With DFT-PBEsol, we obtain for a neutral Cu-on-Sc antisite defect in cubic ScCoCuIn (F4̄3m, no. 216) (32-atom cell, chemical potentials of the pure elements) (remark: doubtful) a formation energy of 1.64 eV.
Calculations on triclinic SrGe₂O₅ (P1̄, no. 2) with DFT (LDA) yield a volume of 11.5 Å³/atom.
Calculations on monoclinic Pt₅PdCo₅Ni (Cm, no. 8) with DFT-r2SCAN (remark: doubtful: the cells may be in different spin or electronic states, so their differences needn't come from the stated change) yield a density of 14.88 g/cm³, a mean distance to the nearest neighbour of 2.615 Å, a lattice constant a of 13.54 Å, a lattice constant b of 3.834 Å and a lattice constant c of 7.339 Å.
With DFT-PBEsol, we obtain for Co4PdNi (Amm2) a volume of 11.2 Å³/atom.
With DFT-r2SCAN, we obtain for a Ta substitutional on Hf (next to 4 C and 2 N) in tetragonal Hf₂NbCN₂ (I4mm, no. 107) (site fraction 1/10) a density of states within about 0.4 eV of the Fermi level of 0.295 states/eV per atom.
With optB88-vdW, we obtain for tetragonal Ba₃GaO₅ (I4/mcm, no. 140) a density of states within about 0.4 eV of the Fermi level of 1.081 states/eV per atom.
With DFT (LDA), we obtain for the (010) surface of Ti3Ir (Immm) (8.8 Å film) a density of states within about 0.2 eV of the Fermi level of 1.369 states/eV per atom.
Calculations on the (11-20) surface of NaLiO2 (P63/mmc) (6.6 Å film) with DFT-r2SCAN yield a calculated band gap of 2.39 eV.
With DFT-PBEsol, we obtain for a (101̄0) slab of hexagonal NbIrIn (P6̄2m, no. 189) (13.3 Å thick layer) a surface energy of 2.15 J/m2.
Calculations on a (112̄0) slab of hexagonal Be₂Hf (P6/mmm, no. 191) (7.5 Å thick layer) with DFT-PBEsol yield a work function of 4.35 eV.
With HSE03, we obtain for a (0 0 1) slab of monoclinic TiMoSi₄ (C2/m, no. 12) (14.1 Å thick layer) a calculated band gap of 0.00 eV.
With DFT-r2SCAN, we obtain for a neutral Si-on-Ni antisite defect in hexagonal Ti₃Ni₃Ge₂Si (P6̄2m, no. 189) (27-site supercell) a density of states within about 0.4 eV of the Fermi level of 0.662 states/eV per atom.
Calculations on a (1 1 0) slab of orthorhombic BaScAuTe₃ (Cmcm, no. 63) (12.5 Å thick layer) with BEEF-vdW (remark: doubtful: it includes the strain energy of another functional's geometry) yield a surface energy of 0.32 J/m2.
With DFT-PBEsol, we obtain for a (112̄0) slab of hexagonal Ti₂PBi (P6₃/mmc, no. 194) (3.6 Å thick layer) a work function of 4.66 eV.
With DFT-PBEsol, we obtain for a neutral Rh vacancy in ScHfIrRh (F-43m) (32-atom cell, from the pure elements) a formation energy of 1.49 eV.
With DFT-r2SCAN, we obtain for a S substitutional on N in tetragonal Sc₄Ge₂N (I4/mmm, no. 139) (site fraction 1/5) a density of states within about 0.4 eV of the Fermi level of 0.637 states/eV per atom.
With DFT-PBEsol, we obtain for monoclinic Fe₂Pd₄SeS₃ (Cm, no. 8) a volume of 14.2 Å³/atom.
Calculations on a (1 1 0) slab of tetragonal CrIr₂Zn (P4/mmm, no. 123) (9.6 Å thick layer) with DFT-PBEsol yield a surface energy of 2.83 J/m2.
With DFT-r2SCAN, we obtain for Cd2HgTe3 (Cmc21) an energy of mixing from HgTe and CdTe in the P63mc structure of 3.850 meV/atom.
With DFT-r2SCAN, we obtain for a (1 1 0) slab of tetragonal MgHf₂Ir₃ (P4/mmm, no. 123) (8.9 Å thick layer) a work function of 4.45 eV.
With PET-MAD-S 1.6 (machine-learned potential), we obtain for monoclinic BaSi₂ (C2/m, no. 12) a volume of 25.9 Å³/atom. In experiments on BaSi2 (P-3m1), the volume is 25.20 Å³/atom (diffraction).
With rSCAN, we obtain for a neutral Sb-on-S antisite defect in cubic Pd₃Sb₂S₂ (I2₁3, no. 199) (28-atom cell, chemical potentials of the pure elements) (remark: doubtful: it includes the strain energy of another functional's geometry) a formation energy of 0.78 eV.
Calculations on a Hf substitutional on Zr in polar orthorhombic ZrO₂ (site fraction 1/8) with DFT-PBEsol yield a calculated widest gap near the Fermi level of 3.855 eV and a calculated gap between filled and empty levels of 3.855 eV. Experiment gives undoped ZrO2 (phase not stated) a band gap of 5.6 eV.
With r2SCAN+D3(BJ)-ATM, we obtain for In substituting for Ga (site 1 of 4) in La2AgGa10 (C2/m) (1 in 40) a density of states within about 0.4 eV of the Fermi level of 0.279 states/eV per atom.
Calculations on tetragonal CuFeSb (P4/nmm, no. 129) with DFT-r2SCAN yield a calculated band gap of 0.00 eV.
Calculations on a Ta substitutional on Nb (site 3 of 5) in tetragonal Nb₁₄VSn (P4/mmm, no. 123) (site fraction 1/28) with DFT-PBEsol yield a density of states within about 0.4 eV of the Fermi level of 1.141 states/eV per atom.
Calculations on a Sn substitutional on Zr in tetragonal Zr₂Si (I4/mcm, no. 140) (site fraction 1/16) with r2SCAN+SOC yield a density of states within about 0.4 eV of the Fermi level of 0.525 states/eV per atom.
Calculations on trigonal Na₂ThF₆ (P3̄1m, no. 162) with r2SCAN+D3(BJ)-ATM+SOC yield a formation energy of -3.79 eV/atom.
With rVV10, we obtain for a two-dimensional crystal of rhombohedral HfSn₂Se₆ (R3̄, no. 148) (1-layer) a cleavage energy of 0.36 J/m2.
Calculations on a Sb substitutional on vanadium in Cu3Au-type VIr₃ (site fraction 1/8) with DFT-HSE06 (remark: doubtful: it includes the strain energy of another functional's geometry) yield a substitution energy of 2.04 eV.
With DFT-HSE06, we obtain for monoclinic Ir₂Sb₂SeS (P2₁, no. 4) a density of 10.73 g/cm³, a mean distance to the nearest neighbour of 2.505 Å, a lattice constant a of 6.114 Å, a lattice constant b of 6.115 Å, a lattice constant c of 6.116 Å and a β of the conventional cell of 90.70 °.
Calculations on a (112̄0) slab of trigonal Y₂SSeH₂ (P3̄m1, no. 164) (9.4 Å thick layer) with DFT-PBEsol yield a surface energy of 1.19 J/m2.